CdZn3O4 (P-43m) by MACE-MPA-0 (machine-learned potential) -> bulk modulus 116 GPa
Cu2AuSn (F-43m, cubic) by PBE -> volume per atom 17 Å3/atom
SiGe (I-4m2, tetragonal) by PBE -> volume per atom 23 Å3/atom
NbCoAl10 (R-3, rhombohedral) by PET-OMat-S (machine-learned potential) (remark: without LO-TO splitting) -> highest Γ-point phonon frequency 392 cm⁻¹
monoclinic trinickel tetraselenide, biaxial ε∥ = +3%, (010) plane by SevenNet-0 (machine-learned potential) -> volume per atom 17 Å3/atom; vs expt.: unstrained Ni3Se4 (C2/m): volume = 16.79 Å³/atom (diffraction)
PbRuO3 (R3m) by PBEsol (remark: not the ground state) -> density of states N(E) averaged over approximately EF ± 0.2 eV 0.577 states/eV per atom, spin polarisation of the electronic states near the Fermi level -7.70 %, maximum spin magnetic moment on a single atom 0.967 μB
Co8SiGe3 (P-6m2, hexagonal), at a pressure of 5 GPa by r2SCAN -> volumetric change -2.036 %
Sr2Cu3O4Cl2 (I4/mmm, tetragonal), fixed Sr2Cu3O4Br2 cell by PBEsol (remark: doubtful) -> net spin moment 0.1 μ_B/atom
Pb7SSe3Te3 (Cm, monoclinic) by PET-OMAD-S (machine-learned potential) -> volume per atom 30 Å3/atom
La2RhIn8 (P4/mmm, tetragonal) by PBEsol -> formation energy -0.5 eV atom⁻¹
Co5Cu3 (P-6m2) by EAM (force field) -> bulk modulus 154 GPa
AlSn (P-6m2, hexagonal), under uniaxial strain of -3% in the [0001] direction by PET-OMAD-S (machine-learned potential) -> ΔE vs. the undeformed cell 7.267 meV per atom, stress along the uniaxial loading direction (positive for tension) -3.357 GPa
Co3SeSi2S (R3m, rhombohedral) by PET-OMat-S (machine-learned potential) -> lowest q = 0 optical phonon frequency ν_opt (minus sign if imaginary) -71.62 cm⁻¹
AuAlTe2 (I4/mcm) by PBE -> density of states N(E) averaged over approximately EF ± 0.4 eV 0.463 states/eV per atom
ZnCo2Ge (Fm-3m) by vdW-DF-cx -> net spin moment 0.0 μ_B/atom
Co2FeGa (Fm-3m, cubic) by PBEsol -> calculated density 9.029 g cm⁻³, mean nearest-neighbour distance 2.441 Å, unit cell dimension a 5.637 Å, average distance from the Fe site to its 8 nearest neighbors 2.441 Å; vs expt.: a = 5.737 Å (L2_1)